r2SCAN meta-GGA gives a B1 TaC(001) slab (film 8.9 angstroms in thickness) a work function of 3.46 eV. As measured, it has a work function of 4.3 eV ((001) face, experiment quoted from Aizawa).

optB86b-vdW predicts that tungsten replacing tantalum (8-fold site) in Ta₄Al₃ (P6/mmm) (on 1 of 16 sublattice sites) (remark: doubtful: it includes the strain energy of another functional's geometry) has a substitution energy of 0.40 eV.

GGA-PBEsol predicts that Ca₃Cu₂O₅ (Immm) has a lowest optical phonon at the zone centre (negative if imaginary) of 81.28 cm⁻¹.

r2SCAN+rVV10 predicts that a neutral manganese vacancy in namansilite (NaMnSi₂O₆) (pure-element reservoirs, 40-atom supercell) has a defect formation energy of 7.01 eV.